Computed values

revPBE+D3 predicts that PtSe₂ (P3̄m1, trigonal) (remark: without LO-TO splitting) has a highest zone-center phonon frequency of 220 cm-1.

Measurements on MgWO4 (P2/c) find a highest zone-centre phonon of 916.8 cm⁻¹ (wolframite, single crystal, Raman scattering). HSE06 predicts that wolframite-type MgWO4 (P2/c) (remark: without LO-TO splitting) has a highest zone-center phonon frequency of 941 cm-1.

Measurements on ZrS2 (P-3m1) find a highest zone-centre phonon of 335 cm⁻¹ (Raman at room temperature). PET-OMAD, harmonic, on a structure that the potential relaxed and DFT didn't predicts that 1T-ZrS₂ (remark: without LO-TO splitting) has a highest zone-center phonon frequency of 328 cm-1.

Experiment gives NbC (Fm-3m) a zone-centre TO phonon of 17 THz, or 567 cm⁻¹ (zone-centre optical mode, TO and LO not distinguished). RPBE gives rock-salt NbC (Fm-3m) (remark: without LO-TO splitting) a highest zone-center phonon frequency of 505 cm-1.

In experiments on RbF (Fm-3m), the highest zone-centre phonon is 156 cm⁻¹ (far-infrared reflection). PET-MAD, harmonic, on a structure that the potential relaxed and DFT didn't gives B1 RbF (remark: without LO-TO splitting) a highest zone-center phonon frequency of 161 cm-1.

As measured, MnF2 (P42/mnm) has a highest zone-centre phonon of 476 cm⁻¹ (polarized Raman scattering at room temperature). r2SCAN+D3 predicts that rutile-type MnF₂ (remark: D3 may have made this false; without LO-TO splitting) has a highest zone-center phonon frequency of 483 cm-1.

PBE predicts that CdCl₂ (R3̄m, rhombohedral) (remark: without LO-TO splitting) has a highest zone-center phonon frequency of 205 cm-1.

As measured, AlAs (F-43m) has a highest zone-centre phonon of 363 cm⁻¹ (zinc blende, Raman). MS2 predicts that cubic AlAs (remark: without LO-TO splitting) has a highest zone-center phonon frequency of 366 cm-1.

Measurements on ZnAl2O4 (Fd-3m) find a highest zone-centre phonon of 758 cm⁻¹ (single crystal, Raman). BLYP gives ZnAl₂O₄ spinel (Fd3̄m, cubic) (remark: without LO-TO splitting) a highest zone-center phonon frequency of 730 cm-1.

In experiments on SnS2 (P-3m1), the highest zone-centre phonon is 339 cm⁻¹ (single crystal, room-temperature far-infrared reflectivity). r2SCAN+rVV10 gives 2H-SnS₂ (P3̄m1, trigonal) (remark: without LO-TO splitting) a highest zone-center phonon frequency of 344 cm-1.

PET-OMat, harmonic, on a structure that the potential relaxed and DFT didn't gives Nb₂CAs MAX phase (remark: without LO-TO splitting) a highest zone-center phonon frequency of 591 cm-1.

In experiments on PbF2 (Fm-3m), the highest zone-centre phonon is 257 cm⁻¹ (300 K, Raman scattering). MS2 predicts that PbF2 (Fm-3m) (remark: without LO-TO splitting) has a highest zone-center phonon frequency of 249 cm-1.